Compound, Symmetry, Case, Method, V/N [Å³ per atom], lab value
NbTa₂VN₄, "P3m1, no. 156", at 4.5 GPa, PET-OMAD-S (machine-learned potential), 12.0, -
GeSiO₄, "C2, no. 5", -, DFT (PBE), 16.2, -
tetragonal strontium titanate, -, -, PET-MAD-S 1.6 (machine-learned potential), 11.9, volume 11.84 Å³/atom (diffraction)
Zr₂SnBaO₆, "P4/mmm, no. 123", at 8 GPa, DFT (PBEsol), 13.8, -
Ta2CrC3, P-3m1, -, DFT (PBEsol), 10.2, -
Mo₅W, "C2/m, no. 12", +3% biaxial strain in the (100) plane, EAM (force field), 16.3, -
Ba₃B₂As₄, "P2₁2₁2₁, no. 19", -, r2SCAN meta-GGA, 32.0, -
Ta₂AsP, "Imm2, no. 44", -3% biaxial strain in the (001) plane, DFT (PBE), 16.3, -
Sc2ZnSiO6, P21/c, -, DFT (PBEsol), 9.6, -
Al₆GaSb₇, "I-4m2, no. 119", -, PET-OMat-S (machine-learned potential), 30.2, -
Al₃As₂Sb, "Imm2, no. 44", -1% uniaxial strain along [010], DFT (PBEsol), 24.8, -
B1 scandium nitride, -, -, DFT (PBE), 11.5, volume 11.39 Å³/atom (diffraction)
ZnMgO₂, "Pmc2₁, no. 26", -, DFT (PBE), 12.3, -
yttrium tantalate, "P-4m2, no. 115", -, DFT (PBEsol), 11.2, YTaO4 (P2/c): volume 12.22 Å³/atom (diffraction)
HfZrPb₂O₆, "P4mm, no. 99", -, SevenNet-l3i5 (machine-learned potential), 14.9, -
Ti₂TaHfO₈, "Pmmm, no. 47", -1% biaxial strain in the (001) plane, DFT (PBEsol), 11.1, -
LiMo3O4, Cmmm, at 20 GPa, r2SCAN meta-GGA, 8.9, -
Pt₂Mo, "Immm, no. 71", -, CHGNet 0.3.0 (machine-learned potential), 15.5, volume 14.77 Å³/atom (diffraction)
In2S2Se, P-3m1, -, DFT-LDA, 25.7, -
Nb₂HfCN₂, "P3m1, no. 156", -, DFT-LDA, 10.8, -
InScAsI, P-6m2, at 2 GPa, rev-vdW-DF2, 29.1, -
Mo6LiS8, R-3, -, DFT-LDA, 17.2, -
SnZn₂GeO₆, "R3, no. 146", -, DFT (PBE), 11.1, -
CoMn, "Amm2, no. 38", -, PET-OMat-S (machine-learned potential), 10.4, -
CdHf₂P₂, "P4mm, no. 99", at 10 GPa, PET-OMat-S (machine-learned potential), 21.5, -
Sn₂PbBaO₆, "P4/nbm, no. 125", -, DFT (PBE), 14.4, -
TaSc, "P-3m1, no. 164", -, rSCAN, 20.6, -
MoHfN₂, "P-3m1, no. 164", -, r2SCAN meta-GGA, 10.9, -
antimony, "Im-3m, no. 229", -, DFT (PBEsol), 26.0, Sb (R-3m): volume 30.20 Å³/atom (diffraction)
W3TiS2Se6, Pm, -, GFN1-xTB (tight binding), 18.1, -
α-cobalt, -, -3% biaxial strain in the (0001) plane, SevenNet-l3i5 (machine-learned potential), 10.2, unstrained Co (P63/mmc): volume 11.08 Å³/atom (diffraction)
Sn₃ZnO₄, "I4mm, no. 107", +1% uniaxial strain along [001], SevenNet-l3i5+D3(BJ) (machine-learned potential), 17.5, -